Calculated properties

According to HSE06+D3(BJ), F substituting for O (site 2 of 3) in Mg2CdSn3O6 [P1] (1 in 12) has a theoretical largest energy gap near the Fermi level of 1.957 eV and a theoretical E_gap (HOMO-LUMO) of 0.000 eV.
At the revM06 level, Br on the I site (BrI) (site 2 of 3) in Cl1 I2 Zr1 [Amm2] (1-in-16 replacement) (remark: doubtful) shows a theoretical largest energy gap near the Fermi level of 2.509 eV and a theoretical E_gap (HOMO-LUMO) of 2.509 eV.
At the r2SCANh level, Li1 N1 O1 Ti1 [Pmmn] shows a theoretical largest energy gap near the Fermi level of 2.126 eV and a theoretical E_gap (HOMO-LUMO) of 2.126 eV.
According to r2SCAN+rVV10, Ga2AlB5N8 [R3m] has a theoretical largest energy gap near the Fermi level of 2.648 eV and a theoretical E_gap (HOMO-LUMO) of 2.648 eV.
According to PBEsol, a neutral O interstitial (O_i) in thallium manganese aluminum fluoride (TlMnAlF6) [P312] (27-atom supercell) has a theoretical largest energy gap near the Fermi level of 1.232 eV and a theoretical E_gap (HOMO-LUMO) of 0.000 eV.
According to HSE03, cadmium palladium platinum oxide (CdPdPt2O6) [Cmmm] has a theoretical largest energy gap near the Fermi level of 1.784 eV and a theoretical E_gap (HOMO-LUMO) of 1.784 eV.
Experimentally, undoped MgGeO3 (Pbca) has an optical gap of 5.68 eV (polycrystal, 295 K, diffuse reflectance). At the DSH level, Pb on the Mg site (PbMg) in post-perovskite magnesium metagermanate [Cmcm] (1-in-6 replacement) shows a theoretical largest energy gap near the Fermi level of 3.665 eV and a theoretical E_gap (HOMO-LUMO) of 3.665 eV.
At the PBEsol level, a neutral O vacancy (site 2 of 7) in Na2S2O7 [P-1] (44-atom cell) shows a theoretical largest energy gap near the Fermi level of 4.724 eV and a theoretical E_gap (HOMO-LUMO) of 4.724 eV.